Computed values

At the PBE0@PBE level, a sheet of BiInSe3 [P21/m] (2 layers) shows a theoretical band-gap energy of 1.52 eV. In the lab, BiInSe3 (alloy, R-3m) shows a band gap of 0.85 eV (film, optical).

At the LAK level, trigonal Ge3Si [P3m1] shows a theoretical band-gap energy of 0.67 eV.

According to PBEsol, a (110) film of FePt (about 8 Å thick) has a theoretical band-gap energy of 0.00 eV.

According to HSE03, rhombohedral NbTaLi2O6 [R3] has a theoretical band-gap energy of 5.35 eV.

At the r²SCAN level, the (001) surface of tetragonal NiLaBN [P4/nmm] (22.4 Å thick) shows a theoretical band-gap energy of 0.00 eV. Measurements on bulk NiLaBN (P4/nmm) find a band gap of 0 eV (a metal, no gap).

At the PBEsol level, the (001) surface of tetragonal CoFe4 [I4/mmm] (21.1 Å thick) shows a theoretical band-gap energy of 0.00 eV.

According to r²SCAN, orthorhombic WSi2 [Fmmm] has a theoretical band-gap energy of 0.00 eV. Measurements on WSi2 (hexagonal, P6222) find a band gap of 0.4 eV (film, thermal gap from intrinsic region above 800 K, metastable phase, sheet resistivity vs temperature).

At the PBE0@PBE level, monoclinic BiSb3Se2Te4 [Cm] (remark: doubtful: the step to a band edge, which was taken from another method's bands, may not hold here) shows a theoretical band-gap energy of 0.27 eV.